According to HSE06+D3, TmZn (space group Pm-3m, cubic) has a bulk elastic modulus of 75 GPa. In experiments on it, the bulk modulus is 70.7 GPa (300 K).
According to PBE, Ta (space group Im-3m) has a bulk elastic modulus of 196 GPa. When it is measured, the bulk modulus is 191.6 GPa (single crystal, resonant ultrasound spectroscopy).